{"compound": "tetragonal CdSb2", "space_group": "#98", "method": "r²SCAN+rVV10", "stiffness coefficient c11 [GPa]": 41.0, "stiffness coefficient c12 [GPa]": 33.5, "stiffness coefficient c13 [GPa]": 28.5, "stiffness coefficient c33 [GPa]": 67.4, "stiffness coefficient c44 [GPa]": 26.6, "stiffness coefficient c66 [GPa]": 28.6}
{"compound": "hexagonal Sc3Ni2Zn3", "space_group": "#189", "method": "r²SCAN", "stiffness coefficient c11 [GPa]": 142, "stiffness coefficient c12 [GPa]": 71.9, "stiffness coefficient c13 [GPa]": 77.6, "stiffness coefficient c33 [GPa]": 119, "stiffness coefficient c44 [GPa]": 35.4}
{"compound": "hexagonal VMoTe4", "space_group": "#187", "method": "r²SCAN+rVV10", "stiffness coefficient c11 [GPa]": 112, "stiffness coefficient c12 [GPa]": 35.2, "stiffness coefficient c13 [GPa]": 10.6, "stiffness coefficient c33 [GPa]": 41.5, "stiffness coefficient c44 [GPa]": 14.8}
{"compound": "Sr3Cu4Si4", "space_group": "Immm", "method": "r²SCAN", "stiffness coefficient c44 [GPa]": 45.0, "stiffness coefficient c55 [GPa]": 42.4, "stiffness coefficient c66 [GPa]": 39.0}
{"compound": "TiNbSb", "space_group": "I4/mmm", "method": "r²SCAN", "stiffness coefficient c11 [GPa]": 120, "stiffness coefficient c12 [GPa]": 102, "stiffness coefficient c13 [GPa]": 84.7, "stiffness coefficient c33 [GPa]": 259, "stiffness coefficient c44 [GPa]": 41.6, "stiffness coefficient c66 [GPa]": 103}
{"compound": "YAB (yttrium aluminium borate)", "space_group": "#155", "method": "r²SCAN", "stiffness coefficient c11 [GPa]": 418, "stiffness coefficient c12 [GPa]": 212, "stiffness coefficient c13 [GPa]": 98.5, "stiffness coefficient c33 [GPa]": 275, "stiffness coefficient c44 [GPa]": 75.4, "stiffness coefficient c14 [GPa]": 25.1, "expt.": "C11 = 404.7 GPa (295 K, ultrasonic pulse-echo), C12 = 211.4 GPa (295 K, ultrasonic pulse-echo), C13 = 97.5 GPa (295 K, ultrasonic pulse-echo), C33 = 270.9 GPa (295 K, ultrasonic pulse-echo), C44 = 74.9 GPa (295 K, ultrasonic pulse-echo)"}
{"compound": "hexagonal dilithium peroxide", "space_group": "#187", "method": "r²SCAN", "stiffness coefficient c11 [GPa]": 177, "stiffness coefficient c12 [GPa]": 66.8, "stiffness coefficient c13 [GPa]": -7.4, "stiffness coefficient c33 [GPa]": 267, "stiffness coefficient c44 [GPa]": 12.2}
{"compound": "monoclinic La8Rh3Ir", "space_group": "#8", "method": "r²SCAN", "remark": "elastically unstable", "stiffness coefficient c46 [GPa]": -1.5}
{"compound": "triclinic C20H28N2O4", "space_group": "#2", "method": "r²SCAN+rVV10", "stiffness coefficient c45 [GPa]": -4.8, "stiffness coefficient c46 [GPa]": 6.9, "stiffness coefficient c56 [GPa]": -3.5}
{"compound": "hexagonal SrAg4Zn", "space_group": "#187", "method": "r²SCAN", "stiffness coefficient c11 [GPa]": 97.0, "stiffness coefficient c12 [GPa]": 48.2, "stiffness coefficient c13 [GPa]": 53.8, "stiffness coefficient c33 [GPa]": 124, "stiffness coefficient c44 [GPa]": 23.4}
{"compound": "Mg5Ag4Ge", "space_group": "P4/mmm", "method": "r²SCAN", "stiffness coefficient c11 [GPa]": 82.0, "stiffness coefficient c12 [GPa]": 63.6, "stiffness coefficient c13 [GPa]": 59.8, "stiffness coefficient c33 [GPa]": 83.8, "stiffness coefficient c44 [GPa]": 46.8, "stiffness coefficient c66 [GPa]": 45.8}
{"compound": "cubic Cu2CoO4", "space_group": "#227", "method": "r²SCAN+U", "stiffness coefficient c11 [GPa]": 245, "stiffness coefficient c12 [GPa]": 155, "stiffness coefficient c44 [GPa]": 85.8}
{"compound": "tetragonal DyRuAsO", "space_group": "#129", "method": "r²SCAN", "stiffness coefficient c11 [GPa]": 221, "stiffness coefficient c12 [GPa]": 107, "stiffness coefficient c13 [GPa]": 80.8, "stiffness coefficient c33 [GPa]": 130, "stiffness coefficient c44 [GPa]": 39.9, "stiffness coefficient c66 [GPa]": 105}
{"compound": "TaNb14Pt", "space_group": "Cmmm", "method": "r²SCAN", "stiffness coefficient c11 [GPa]": 271, "stiffness coefficient c12 [GPa]": 135, "stiffness coefficient c13 [GPa]": 148, "stiffness coefficient c22 [GPa]": 244, "stiffness coefficient c23 [GPa]": 173, "stiffness coefficient c33 [GPa]": 241}
{"compound": "tetragonal Ti4Ag3", "space_group": "#139", "method": "r²SCAN", "stiffness coefficient c11 [GPa]": 202, "stiffness coefficient c12 [GPa]": 45.8, "stiffness coefficient c13 [GPa]": 101, "stiffness coefficient c33 [GPa]": 147, "stiffness coefficient c44 [GPa]": 66.8, "stiffness coefficient c66 [GPa]": 24.1}
{"compound": "orthorhombic CaLa3Mg4", "space_group": "#47", "method": "r²SCAN", "stiffness coefficient c44 [GPa]": 10.2, "stiffness coefficient c55 [GPa]": 33.8, "stiffness coefficient c66 [GPa]": 33.9}
{"compound": "orthorhombic Y2GeSi2", "space_group": "#71", "method": "r²SCAN", "stiffness coefficient c44 [GPa]": 53.9, "stiffness coefficient c55 [GPa]": 78.3, "stiffness coefficient c66 [GPa]": 50.2}
{"compound": "triclinic MgV4O4(PO4)4", "space_group": "#2", "method": "r²SCAN+U", "stiffness coefficient c11 [GPa]": 191, "stiffness coefficient c12 [GPa]": 52.6, "stiffness coefficient c13 [GPa]": 62.2, "stiffness coefficient c22 [GPa]": 215, "stiffness coefficient c23 [GPa]": 84.5, "stiffness coefficient c33 [GPa]": 200}
{"compound": "triclinic C11H7ClN4O", "space_group": "#2", "method": "r²SCAN+rVV10", "stiffness coefficient c11 [GPa]": 21.8, "stiffness coefficient c12 [GPa]": 11.2, "stiffness coefficient c13 [GPa]": 11.1, "stiffness coefficient c22 [GPa]": 14.7, "stiffness coefficient c23 [GPa]": 13.3, "stiffness coefficient c33 [GPa]": 36.6}
{"compound": "monoclinic C6H6NO6P", "space_group": "#4", "method": "r²SCAN+rVV10", "stiffness coefficient c44 [GPa]": 10.6, "stiffness coefficient c55 [GPa]": 9.9, "stiffness coefficient c66 [GPa]": 5.8, "stiffness coefficient c15 [GPa]": -4.3, "stiffness coefficient c25 [GPa]": 0.7, "stiffness coefficient c35 [GPa]": 0.0}
{"compound": "Sc5NiRh4", "space_group": "P4/mmm", "method": "r²SCAN", "stiffness coefficient c11 [GPa]": 228, "stiffness coefficient c12 [GPa]": 84.4, "stiffness coefficient c13 [GPa]": 117, "stiffness coefficient c33 [GPa]": 190, "stiffness coefficient c44 [GPa]": 56.6, "stiffness coefficient c66 [GPa]": 55.3}
{"compound": "tetragonal CrPd3Pt4", "space_group": "#139", "method": "r²SCAN", "stiffness coefficient c11 [GPa]": 291, "stiffness coefficient c12 [GPa]": 196, "stiffness coefficient c13 [GPa]": 182, "stiffness coefficient c33 [GPa]": 276, "stiffness coefficient c44 [GPa]": 85.1, "stiffness coefficient c66 [GPa]": 112}
{"compound": "orthorhombic ErCoGe", "space_group": "#62", "method": "r²SCAN", "stiffness coefficient c44 [GPa]": 88.8, "stiffness coefficient c55 [GPa]": 74.7, "stiffness coefficient c66 [GPa]": 74.6}
{"compound": "orthorhombic Y3GaSi3", "space_group": "#44", "method": "r²SCAN", "stiffness coefficient c44 [GPa]": 61.4, "stiffness coefficient c55 [GPa]": 62.8, "stiffness coefficient c66 [GPa]": 90.1}